Within PW91, Mn<sub>6</sub>IrAu (space group P-6m2) is found to have an atomic volume of 12 A^3/atom. rock-salt YSb (space group Fm-3m) was studied in DFT (PBEsol), where its atomic volume equals 29 A^3/atom. When YSb (Fm-3m) is measured, the volume is 29.28 Å³/atom (diffraction). Within DFT (PBEsol), SnCSi<sub>2</sub>O<sub>8</sub> (space group P3m1) (at 3 GPa) is found to have an atomic volume of 17 A^3/atom. NaCd<sub>4</sub>As<sub>3</sub> (space group R-3m) was studied in DFT (PBEsol), where its atomic volume equals 24 A^3/atom. In experiments on NaCd4As3 (R-3m), the volume is 24.12 Å³/atom (200 K, diffraction). Ir<sub>3</sub>Ni<sub>5</sub>Ge<sub>2</sub>Si<sub>6</sub> (space group Pm) (-1% biaxial strain in the (001) plane) was studied in PET-OMat-S (machine-learned potential), where its atomic volume equals 13 A^3/atom. Within DFT (r2SCAN), Ge<sub>4</sub>Si<sub>5</sub>C<sub>5</sub> (space group Cm) (-2.4% uniaxial strain along [100]) is found to have an atomic volume of 14 A^3/atom. WTaIrPt (space group Pmm2) (at 12 GPa) was studied in DFT (r2SCAN), where its atomic volume equals 15 A^3/atom. Within MACE-MPA-0 (machine-learned potential), Ba2ZrNbO6 (space group P4/mmm) is found to have an atomic volume of 15 A^3/atom. Within DFT (PBEsol), ScNbAs<sub>2</sub> (space group P-6m2) (at 5 GPa) is found to have an atomic volume of 18 A^3/atom. cubic GeTe (space group Fm-3m) was studied in DFT (r2SCAN), where its atomic volume equals 27 A^3/atom. In the lab, GeTe (Fm-3m) shows a volume of 27.16 Å³/atom (diffraction). Ga2BC2 (space group I4/mmm) was studied in MACE-MPA-0 (machine-learned potential), where its atomic volume equals 11 A^3/atom. ordered Hf<sub>0.25</sub>Zr<sub>0.75</sub>C (space group C2/m) (-3% biaxial strain in the (010) plane) was studied in DFT (PBE), where its atomic volume equals 12 A^3/atom. VPtSe4 (space group C2/m) (+1.2% biaxial strain in the (100) plane) was studied in PBE+D3(BJ), where its atomic volume equals 20 A^3/atom. In<sub>3</sub>AsSb<sub>2</sub> (space group I-4m2) (+2.25% biaxial strain in the (001) plane) was studied in DFT (PBE), where its atomic volume equals 35 A^3/atom. ordered KCl<sub>0.5</sub>Br<sub>0.5</sub> (space group R-3m) (-1.5% uniaxial strain along [11-20]) was studied in vdW-DF-cx, where its atomic volume equals 34 A^3/atom. Ba<sub>2</sub>LaSbO<sub>6</sub> (space group C2/m) (at 3 GPa) was studied in PW91, where its atomic volume equals 16 A^3/atom. LaY (space group P-6m2) (at 4 GPa) was studied in DFT-LDA, where its atomic volume equals 29 A^3/atom. Within WC, InN (+2.4% uniaxial strain along [0001]) is found to have an atomic volume of 16 A^3/atom. Experiment gives unstrained InN (P63mc) a volume of 15.39 Å³/atom (diffraction). Hf3ZrN4 (space group Cmmm) (+1% uniaxial strain along [001]) was studied in PET-OMat-S (machine-learned potential), where its atomic volume equals 12 A^3/atom. purple plague (AuAl2) (space group Fm-3m) (-0.8% uniaxial strain along [001]) was studied in EAM (force field), where its atomic volume equals 20 A^3/atom. Experimentally, unstrained AuAl2 (Fm-3m) has a volume of 18.00 Å³/atom (diffraction). ScBN<sub>2</sub> (space group R3m) was studied in PET-OMAD-S (machine-learned potential), where its atomic volume equals 10 A^3/atom. Hf2ZrC3 (space group Immm) was studied in DFT (PBEsol), where its atomic volume equals 12 A^3/atom. Within DFT (r2SCAN), C1 Nd1 Rh3 (space group No. 221) is found to have an atomic volume of 15 A^3/atom. rock-salt NaBr (-0.75% biaxial strain in the (111) plane) was studied in PBE+SOC, where its atomic volume equals 27 A^3/atom. In the lab, unstrained NaBr (Fm-3m) shows a volume of 26.65 Å³/atom (305 K, diffraction). Hf3Ti3AuAl2 (space group Amm2) was studied in DFT (PBE), where its atomic volume equals 19 A^3/atom. Hf<sub>2</sub>SnO<sub>6</sub> (space group Immm) was studied in DFT (PBE), where its atomic volume equals 11 A^3/atom. HAlO<sub>2</sub> (space group Cmc2<sub>1</sub>) (-0.8% biaxial strain in the (010) plane) was studied in PBE+D3(BJ), where its atomic volume equals 8 A^3/atom. As measured, unstrained HAlO2 (Cmc21) has a volume of 8.16 Å³/atom (diffraction). Zr<sub>3</sub>Mo<sub>2</sub>N<sub>5</sub> (space group R-3m) (at 2 GPa) was studied in PET-MAD-S 1.6 (machine-learned potential), where its atomic volume equals 11 A^3/atom. Within MACE-MPA-0 (machine-learned potential), ordered Hf<sub>0.5</sub>Ti<sub>0.5</sub>O<sub>2</sub> (space group P2<sub>1</sub>2<sub>1</sub>2) is found to have an atomic volume of 11 A^3/atom. Within rigid-ion Morse (force field), SrTiO<sub>3</sub> (space group R3m) (remark: doubtful) is found to have an atomic volume of 12 A^3/atom. In experiments on SrTiO3 (Pm-3m), the volume is 11.85 Å³/atom (diffraction). beta-quartz SiO<sub>2</sub> (-0.75% biaxial strain in the (10-10) plane) was studied in DFT (PBEsol), where its atomic volume equals 14 A^3/atom. As measured, unstrained SiO2 (P6222) has a volume of 13.23 Å³/atom (diffraction). Within DFT (PBE), Tl<sub>2</sub>MgZnH<sub>6</sub> (space group Fm-3m) (+2.4% biaxial strain in the (110) plane) is found to have an atomic volume of 13 A^3/atom.